DFT results

RuCo2 (P-3m1); DFT-PBEsol (remark: not the ground state; doubtful); magnetic moment: 0.88 Bohr magnetons per atom
CuGe2Zn3O6 (P4mm), on the lattice of CuGe2Sn3O6; rSCAN; magnetic moment: 0.00 Bohr magnetons per atom
rhombohedral AlBi2FeO6 (R-3, rhombohedral); DFT-PBEsol; magnetic moment: 0.50 Bohr magnetons per atom
CuGaO2 (P3m1); PW91; magnetic moment: 0.00 Bohr magnetons per atom
cubic FePt (Pm-3m, cubic); DFT-PBEsol (remark: not the ground state); magnetic moment: 1.70 Bohr magnetons per atom; vs expt.: FePt (P4/mmm): saturation moment per atom 1.7 μB (magnetization)
tetragonal NbO4V (I-4m2, tetragonal), biaxially strained by +1% in the (001) plane; DFT-PBE; magnetic moment: 0.31 Bohr magnetons per atom
cubic In2MnO4 (Fd-3m, cubic), biaxially strained by -0.75% in the (001) plane; DFT-PBE; magnetic moment: 0.00 Bohr magnetons per atom
Sc2RuFeO6 (R3); DFT-PBEsol; magnetic moment: 0.39 Bohr magnetons per atom
FeNbTe4 (P2/m); rev-vdW-DF2; magnetic moment: 0.10 Bohr magnetons per atom
1T-CrTe2; hybrid DFT (HSE06); magnetic moment: 0.89 Bohr magnetons per atom; vs expt.: saturation moment per atom 0.5667 μB
CoMnNi (P3m1), on the lattice of CoPtNi; DFT (LDA); magnetic moment: 1.29 Bohr magnetons per atom
Co4NiAl5 (P4/m), -3.6% biaxial strain in the (001) plane, other dimensions held; DFT-PBE; magnetic moment: 0.09 Bohr magnetons per atom
hexagonal CrS4V (P-6m2, hexagonal), biaxially strained by +0.75% in the (0001) plane; PBE+D3(BJ); magnetic moment: 0.11 Bohr magnetons per atom
rhombohedral Co3Ga2Mn3 (R-3m, rhombohedral), biaxially strained by -1.2% in the (0001) plane; DFT-PBE (remark: doubtful); magnetic moment: 0.32 Bohr magnetons per atom
tetragonal FeO2Pb (P4/mmm, tetragonal); DFT-PBE; magnetic moment: 0.80 Bohr magnetons per atom
orthorhombic AlCoRuTa (Pmmm, orthorhombic), fixed TaRuIrCo cell; LDA (VWN); magnetic moment: 0.00 Bohr magnetons per atom